Formula  Space group  Case  Method  Remark  Result  experiment
intermetallic TiAu2Zn  P4/mmm  constrained to the ScAu2Zn lattice  DFT-LDA  -  average DOS within approximately ±0.2 eV of the Fermi level 0.861 states/eV per atom; mean Fermi velocity ⟨vF⟩ 3.636 10⁵ m/s; spin polarisation in the vicinity of the Fermi level 17.25 %; largest on-site spin moment 0.486 Bohr magnetons  -
1T-hafnium disulfide  P-3m1  pressurized to 1.5 GPa  B3LYP  -  theoretical band-gap energy 2.20 eV  HfS2 (P-3m1): band gap = 1.96 eV (n-type)
Ga4NAs2Sb  I-4  -  DFT-LDA  -  frequency of the lowest Γ-point optical mode (negative values denote imaginary frequencies) 76.89 cm-1  -
magnesium lanthanum mercury phosphide (Mg2LaHgP3)  P6_3/mmc  +2.4% [11-20] uniaxial strain  DFT (PBEsol)  doubtful: differences from other cells or methods may come from unequal k-meshes, smearings or other settings; without LO-TO splitting  maximum zone-center phonon frequency (no LO-TO splitting) 392 cm-1  -
ordered LiCdP0.5Sb0.5  R3m  -  PBEsol0  -  theoretical minimum direct band gap 0.950 eV  -
full-Heusler FeCo2Si  -  -1.2% [001] uniaxial strain  r²SCAN+SOC  -  average DOS within approximately ±0.2 eV of the Fermi level 0.214 states/eV per atom; largest on-site spin moment 3.088 Bohr magnetons; largest single-atom μ_orb (magnitude) 0.038 Bohr magnetons  unstrained FeCo2Si (L2_1 full Heusler, Fm-3m): ordered moment = 2.6 μB (for Fe, 300 K, XMCD at L2)
GeAs2STe3  R3m  on the lattice of GeSb2STe3  mBEEF  -  average DOS within approximately ±0.2 eV of the Fermi level 0.051 states/eV per atom  -
CsRbLi2Zn2O4  C222  -  DD-r²SCANH+SOC  -  theoretical band-gap energy 5.51 eV  -
ordered Hf0.25Ti0.75C  Pm-3m  -  DFT (PBEsol)  -  theoretical band-gap energy 0.00 eV  -
intermetallic PdPtIn2  Fm-3m  -  HSE12s  without LO-TO splitting  maximum zone-center phonon frequency (no LO-TO splitting) 147 cm-1  -
ordered TaW0.5Mo0.5N2  P3m1  -  DFT (PBEsol)  -  incompressibility 375 GPa  -
PtAs2  Pa-3  -  DFT (PBEsol)  -  modulus of rigidity (Hill average) 91.45 GPa; E_VRH 229.5 GPa; C11 325.0 GPa; C12 71.58 GPa; C44 73.35 GPa; Poisson's ratio (Hill) 0.255  -